First-principles data

Measurements on unstrained FeCaOS (polar hexagonal layered, CaZnOS type, P63mc) find a band gap of 1.43 eV (powder, diffuse reflectance UV-visible spectroscopy). When FeCaOS (P2₁) ((100) plane strained biaxially by +1.2%) is calculated with hybrid DFT (HSE06), the calculated E_g is 3.0 eV. We ran DFT (r2SCAN) on PtPdTi (P6₃/mmc) and found that its calculated E_g is 0.0 eV. Measurements on SrS2 (C2/c) find a band gap of 2.47 eV (nanostructure, diffuse reflectance). When SrS₂ (C2/c) is calculated with B3PW91, the calculated E_g is 2.9 eV. As measured, CsMgCl3 (P63/mmc) has a band gap of 8.5 eV. When cubic perovskite CsMgCl3 (Pm-3m) is calculated with evGW0@r²SCAN, the calculated E_g is 7.5 eV. As measured, Mg0.5Zn0.5O (alloy, P63mc) has a band gap of 4.5 eV (film). We ran hybrid DFT (HSE06) on ordered Mg₀.₅Zn₀.₅O (P4/mmm) (under 10 GPa) and found that its calculated E_g is 3.7 eV. When 2H-TaS₂ (P6₃/mmc) (+3% [112̄0] uniaxial strain) is calculated with HSE06+D3(BJ), the calculated E_g is 0.0 eV. When LuAlBr4Cl2 (C2) is calculated with r²SCAN+D3(BJ), the calculated E_g is 4.4 eV. When Al₂ZrZn₃Ir₆ (Immm) (biaxially strained by +1.5% in the (100) plane, cell otherwise fixed) is calculated with hybrid DFT (HSE06), the calculated E_g is 0.0 eV. We ran hybrid DFT (HSE06) on AlIn₂P₃ (P3m1) and found that its calculated E_g is 2.1 eV. When Zn₄Cd₃Se₇ (R3m) ((0001) plane strained biaxially by -2%) is calculated with GW (G0W0@r²SCAN), the calculated E_g is 1.7 eV. When ZnCuYLa (P4mm) (constrained to the LaYAuZn lattice) is calculated with hybrid DFT (HSE06), the calculated E_g is 0.0 eV. We ran hybrid DFT (HSE06) on Al₂Se₂Te (I4₁md) (under 4 GPa) and found that its calculated E_g is 3.1 eV. We ran hybrid DFT (HSE06) on Cu₄PdZn₃ (Im3̄m) and found that its calculated E_g is 0.0 eV. We ran DFT (LDA) on CoIrZrMg (F4̄3m) ((110) plane strained biaxially by -1.5%) and found that its calculated E_g is 0.0 eV. When InGa5As6 (P31m) (+3% uniaxial strain along [11-20]) is calculated with DD-RSH-CAM, the calculated E_g is 0.8 eV. We ran optB88-vdW on WSTe (R3m) (biaxially strained by -1.5% in the (0001) plane, cell otherwise fixed) and found that its calculated E_g is 0.7 eV. When FePb2 (Fmmm) is calculated with optB86b-vdW+SOC, the calculated E_g is 0.0 eV. We ran hybrid DFT (HSE06) on Cd₃LiTlO₄ (Cm) and found that its calculated E_g is 2.3 eV. Experimentally, Bi3O4Cl (C2/c) has an optical gap of 2.79 eV (at an unstated temperature, on a powder). When Bi₃O₄Cl (P4/mmm) is calculated with DFT (r2SCAN), the calculated E_g is 1.3 eV. When ZnSnCl6 (R-3) is calculated with hybrid DFT (HSE06), the calculated E_g is 3.1 eV. We ran PBEsol+D3(BJ) on ordered Cd₀.₇₅Zn₀.₂₅Se (P4̄3m) and found that its calculated E_g is 0.7 eV. We ran HISS on Ag2Sn (C2/c) and found that its calculated E_g is 0.0 eV. We ran sX-LDA on In₄B₂As₃Sb₃ (P3m1) (constrained to the Ga₄B₂As₃Sb₃ lattice) and found that its calculated E_g is 0.0 eV. We ran DFT-PBEsol on Sn₄AuAgNi₄Pd₂ (Immm) and found that its calculated E_g is 0.0 eV.